{"compound": "dilead molybdate", "space_group": "I4mm", "method": "r2SCAN", "V/N [Å³ per atom]": 18.6, "observed": "Pb2MoO5 (C2/m): volume 17.19 Å³/atom (293 K, diffraction)"}